At the HSE12s level, Ge2BiSbSe6 in R3 (remark: doubtful: it includes the strain energy of another functional's geometry) shows an energy of mixing ΔE_mix (reference states: GeBiSe₃ and GeSbSe₃, both in space group R-3) of 0.136 meV/atom.
According to LDA, CdZnGaAl2 in I4mm (remark: doubtful: it includes the strain energy of another functional's geometry) has a ΔH_f of 0.08 eV per atom.
According to PBEsol, Cd₂MgHg₂ZnS₆ in Cm, #8 (under biaxial strain of -1% in the (001) plane) (remark: doubtful) has an ε_∞ (isotropic average) of 6.867 and a zero-frequency electronic refractive index (directional average) of 2.621.
At the r²SCAN level, NaMgAs in F-43m, #216 shows a directionally averaged lattice thermal conductivity κ_L at 300 K of 5.475 W m-1 K-1 and a Tr(κ_L)/3 at 300 K with zero isotopic mass variance of 5.520 W m-1 K-1.
At the r²SCAN level, Cu₃Ir₄Ga₂ in P-3m1, #164 shows a volume of 13.2 A^3/atom.
At the LDA level, Cs₃Rb₃Cl₂Br₄ in C2, #5 (remark: doubtful: it includes the strain energy of another functional's geometry) shows an energy of mixing ΔE_mix (reference states: Cs₃ClBr₂ and Rb₃ClBr₂, both in space group Immm) of 4.121 meV/atom.
At the rVV10 level, VCdBr4 in C2/m shows a m_h* (harmonic average over directions) of 1.875 m_0, a Hill shear modulus of 11.52 GPa, a Hill Young's modulus E_H of 29.91 GPa, a maximum local spin moment of 2.627 μ_B and a ν_H of 0.298.
According to r2SCAN+D3(BJ), 1T-ZrTe₂ has a cell parameter a of 3.983 Å, a c-axis lattice parameter of 6.712 Å, a density ρ of 6.239 g/cm³, an average nearest-neighbour interatomic distance of 2.901 Å and a Te–neighbour distance averaged over the 3 closest atoms of 2.901 Å. In the lab, it shows a = 3.95, c = 6.63 Å (octahedral, metal-rich sample) and a density of 6.38 g/cm³.
At the HSE06 level, Li₃H₂F in P-3m1, #164 shows a calculated energy gap of 5.45 eV.
At the PET-OMat-S (machine-learned potential) level, Sc₄Pd₃PtBi₄ in P-43m, #215 shows a volume of 23.1 A^3/atom.
According to optB88-vdW, IrPt₂ in P-3m1, #164 has a volume of 15.4 A^3/atom.
According to r²SCAN, MgZn₃Se₄ in R3m, #160 has a volume of 23.6 A^3/atom.
At the r²SCAN level, wurtzite InAs in P63mc (+1.6% uniaxial strain along [0001], other dimensions held) shows a calculated energy gap of 0.00 eV. Experimentally, InAs (wurtzite, P63mc) has a band gap of 0.48 eV (nanostructure, 10 K, polarized photocurrent spectroscopy).
At the r²SCAN level, Ca₂PtRh₃ in R-3m, #166 shows a density of states N(E) averaged over approximately E_F ± 0.2 eV of 0.748 states/eV per atom, a Drude plasma energy ħω_p averaged over directions of 4.736 eV, a ħω_p,ab of 4.753 eV, an unscreened plasma frequency along c of 4.703 eV, a bulk resistivity × MFP, directional mean of 11.84 10⁻¹⁶ Ω m² and a ρλ perpendicular to the c-axis of 11.72 10⁻¹⁶ Ω m².
At the optB88-vdW level, AgIn₃Sb₂Te₂ in P-4m2, #115 (under biaxial strain of +3% in the (001) plane) shows a volume of 37.1 A^3/atom.
At the PBEsol level, Zr4PtAu in P4/mmm shows a density of states N(E) averaged over approximately E_F ± 0.4 eV of 0.666 states/eV per atom and a maximum phonon frequency at Γ (simulation cell) of 231.9 1/cm.